First-principles data

Calculations on CoTaGe in No. 129 (in the unit cell of ZrCoGe) with MACE-MPA-0 (machine-learned potential) (remark: without LO-TO splitting) yield a highest zone-center phonon frequency of 232 cm-1.
Calculations on B2NP in P3m1 with GFN1-xTB (tight binding) (remark: without LO-TO splitting) yield a highest zone-center phonon frequency of 938 cm-1.
With DFT (PBEsol), we obtain for Rh2Sr2GeSi in No. 99 (remark: without LO-TO splitting) a highest zone-center phonon frequency of 351 cm-1.
With N12, we obtain for In3Al3NP5 in P3m1 (at 4.5 GPa) (remark: without LO-TO splitting) a highest zone-center phonon frequency of 545 cm-1.
Calculations on SnSi3Ge6 in No. 8 with GFN1-xTB (tight binding) (remark: without LO-TO splitting) yield a highest zone-center phonon frequency of 348 cm-1.
Calculations on CaMn2As2 in P-3m1 with HSE06 hybrid DFT (remark: not the ground state; without LO-TO splitting) yield a highest zone-center phonon frequency of 217 cm-1.
Calculations on SnAu4Pd in No. 12 ((010)-plane biaxial strain: +0.75%) with r2SCAN meta-GGA (remark: without LO-TO splitting) yield a highest zone-center phonon frequency of 140 cm-1.
Calculations on Ca3NAs in No. 194 with PET-MAD-S 1.6 (machine-learned potential) (remark: without LO-TO splitting) yield a highest zone-center phonon frequency of 660 cm-1.
Calculations on ZnMg5O6 in No. 123 (at a pressure of 1.5 GPa) with DFT (PBEsol) (remark: without LO-TO splitting) yield a highest zone-center phonon frequency of 654 cm-1.
Calculations on Zn2CdMgSe4 in No. 121 with r2SCAN meta-GGA (remark: without LO-TO splitting) yield a highest zone-center phonon frequency of 304 cm-1.
Calculations on HfYN2 in No. 166 with DFT (PBEsol) (remark: without LO-TO splitting) yield a highest zone-center phonon frequency of 562 cm-1.
With r2SCAN meta-GGA, we obtain for CaCu4P2 in R-3m (on the lattice of CaCu4As2) (remark: without LO-TO splitting) a highest zone-center phonon frequency of 287 cm-1.
Experiment gives unstrained ZrGeO4 (I41/a) a highest zone-centre phonon of 802 cm⁻¹ (powder, Raman spectroscopy). With DFT (PBEsol), we obtain for ZrGeO4 in I41/amd (+1% biaxial strain in the (001) plane) (remark: without LO-TO splitting) a highest zone-center phonon frequency of 866 cm-1.
Calculations on ZrHf3Se8 in No. 12 with DFT (PBEsol) (remark: doubtful: it relaxed to a cell whose proportions differ from the given one's by over 8%; without LO-TO splitting) yield a highest zone-center phonon frequency of 244 cm-1.
Calculations on InTi2YC in No. 123 with PET-OMat-S (machine-learned potential) (remark: without LO-TO splitting) yield a highest zone-center phonon frequency of 579 cm-1.
With DFT (PBEsol), we obtain for AlB4N3P2 in No. 160 ((0001)-plane biaxial strain: -3%) (remark: without LO-TO splitting) a highest zone-center phonon frequency of 1070 cm-1.